First-principles data

With PBEsol+D3(BJ), we obtain for sulphur [C2/c] a mean atomic volume of 21.4 Å³/atom. In the lab, S (C2/c) shows a volume of 24.55 Å³/atom (163 K, diffraction). Calculations on selenium-site bismuth in manganese(II) selenide [P4/nmm] (1-in-16 replacement) with HSE06 (remark: doubtful) yield a total spin moment per cell of 0.000 μ_B and a maximum site-projected spin moment of 4.349 μ_B. Calculations on Ru₇Ge₂Si₅ [P4/mmm] with LDA yield a density of electronic states g(E) within roughly 0.4 eV on either side of the Fermi level of 0.187 states/eV per atom. With r2SCAN, we obtain for the (010) surface of Ca2CoTeO6 [P21/c] (8.4 Å film) a valence band maximum below the vacuum level of 5.46 eV. Calculations on NiPdAl₂Pb₂ [P4̄m2] with r2SCAN yield a D_calc of 8.848 g cm⁻³, a nearest-neighbor distance averaged over all atoms of 2.646 angstrom, an average distance from Ni to its 8 nearest neighbors of 2.646 angstrom and an average distance from Pd to its 8 nearest neighbors of 2.721 angstrom. Calculations on arsenic-site tellurium in Ga₄NPAs₂ [Amm2] (1-in-8 replacement) with r2SCAN+rVV10 yield a calculated energy gap between occupied and unoccupied states of 0.000 eV. With r2SCAN+SOC, we obtain for SrAu₂Ga [P6₃/mmc] a density of electronic states g(E) within roughly 0.4 eV on either side of the Fermi level of 0.419 states/eV per atom. Calculations on a neutral aluminum-on-zinc antisite in TiCu₄ZnAl₂ [P4/mmm] (supercell size: 32 atoms, reference: pure elements) with r2SCAN+D3(BJ)-ATM (remark: doubtful: it includes the strain energy of another functional's geometry) yield a formation enthalpy of -0.31 eV.